As substituting for Si (9-fold site) in Ta5Si3 in Fmmm (1 in 12) was studied in PET-MAD-S 1.6 (machine-learned potential), where its substitutional energy equals 0.71 eV.

Within r2SCAN, strontium substituting for barium in C15 Laves phase BaRh2 (1 out of 8) is found to have an a-axis length of 7.852 angstrom, an average nearest-neighbor distance at the 16-coordinate dopant site of 3.222 angstrom and an atomic volume change ΔΩ/Ω_0 of -0.457 %.

Within PBEsol, the (11-20) surface of Cd5S3SeTe in R3m (6.4 Å film) is found to have an ionization potential (IP) of 5.63 eV.

SnGeSe2 in #11 was studied in rev-vdW-DF2, where its V/N equals 25.6 Å³ per atom.

Sulfur substituting for nitrogen (site 4 of 6) in Al3B5N8 in #8 (1 out of 16) was studied in PBEsol, where its calculated widest DOS gap near the Fermi level E_F equals 0.575 eV and its calculated HOMO-LUMO gap equals 0.110 eV.

the NiAl (11-20) surface in #166 (8.1 Å thick film) was studied in PBEsol, where its avg. NN distance r_NN equals 2.429 angstrom, its film thickness t from the outermost nuclear positions equals 6.893 angstrom and its minimum atomic pair distance r_min equals 2.336 angstrom.

Within PBE, ZrPdNi2Si4 in #6 is found to have a density of electronic states g(E) within roughly 0.4 eV on either side of the Fermi level of 0.422 states/eV per atom.

Within r2SCAN, AlInPAs in Pm (remark: doubtful: it includes the strain energy of another functional's geometry) is found to have a heat of formation of -0.51 eV/atom.

A (001) film of Ta3Ge2Si4 (about 13 Å thick ({0001} on the underlying hexagonal axes)) was studied in LDA, where its calculated electronic band gap equals 0.00 eV.

BiNbO4 in #141 was studied in PBEsol, where its calculated density equals 6.515 g/cm3, its avg. NN distance r_NN equals 1.932 angstrom, its a-axis length equals 7.436 angstrom, its c-axis lattice parameter equals 6.747 angstrom and its mean interatomic distance between niobium and its 4 nearest neighbouring atoms equals 1.846 angstrom. As measured, BiNbO4 (phase not stated) has a density of 7.297 g/cm³ (from XRD lattice parameters).

A nanosheet of BiSbSe2Te in #160 (1-layer-thick film) was studied in PBE+D3(BJ), where its avg. NN distance r_NN equals 2.896 angstrom, its height difference Δz between the highest and lowest atoms equals 7.247 angstrom and its a-axis length equals 4.137 angstrom.

Within PBE, a neutral rubidium self-interstitial in RbSn2AsBr2 in #187 (24-atom host supercell, chemical potentials taken from the elemental phases) is found to have a formation energy of -0.45 eV.

A neutral missing oxygen atom (site 3 of 3) in Sr2HfO4 in #138 (periodic cell with 28 atoms) was studied in PBEsol, where its average displacement of first-nearest-neighbor atoms away from the defect site equals -0.030 angstrom and its largest atomic shift in the host crystal equals 0.051 angstrom.

Within r2SCAN, the Sn4As3 (10-11) surface in #166 (3.5 Å thick film) (remark: doubtful) is found to have a density of electronic states g(E) within roughly 0.2 eV on either side of the Fermi level of 0.321 states/eV per atom.

the MoN (11-20) surface in #194 (7.1 Å thick film) was studied in LDA, where its density of electronic states g(E) within roughly 0.2 eV on either side of the Fermi level equals 0.597 states/eV per atom.

Within PBE+D3(BJ), a nanosheet of HfS2 in #194 (number of layers: 4) is found to have a calculated electronic band gap of 0.29 eV. Experimentally, bulk HfS2 (C6) has a band gap of 1.96 eV (indirect).

Within PET-OMat-S (machine-learned potential), a nanosheet of LuLaTe6 in #38 (1-layer-thick film) (remark: doubtful: it includes the strain energy of another functional's geometry) is found to have a heat of formation of -0.94 eV/atom.

A neutral missing copper atom in Ba2LaCu2TlO7 in #25 (26-atom host supercell, chemical potentials taken from the elemental phases) was studied in PBE (remark: doubtful: it includes the strain energy of another functional's geometry), where its formation energy equals 1.53 eV.

Within revPBE, a neutral Si vacancy in TaNiSi in F-43m (24-atom cell, from the pure elements) (remark: doubtful: it includes the strain energy of another functional's geometry) is found to have a formation energy of 1.72 eV.

Within PBE, a neutral missing scandium atom in ScNbSi4 in #139 (periodic cell with 24 atoms) is found to have a density of electronic states g(E) within roughly 0.4 eV on either side of the Fermi level of 0.489 states/eV per atom.

Within PBEsol, a neutral missing aluminum atom in Ti3AlN4 in #215 (32-atom host supercell, chemical potentials taken from the elemental phases) is found to have a formation energy of 2.13 eV.

Within WC, the Li4SiGeO6 (010) surface in #8 (9.5 Å thick film) (remark: doubtful: it includes the strain energy of another functional's geometry) is found to have a surface energy of 0.71 J m-2.

In2Ga4PSb4As in #6 was studied in RPBE (remark: doubtful: it includes the strain energy of another functional's geometry), where its energy relative to the composition-weighted average of In2Ga4PAs5 and In2Ga4PSb5 in their Pm forms equals 12.57 meV/atom.

Pb2SeTe in #166 was studied in PBE, where its calculated electronic band gap equals 0.64 eV. In experiments on PbSe0.5Te0.5 (alloy, Fm-3m), the band gap is 0.3 eV (300 K, optical gap).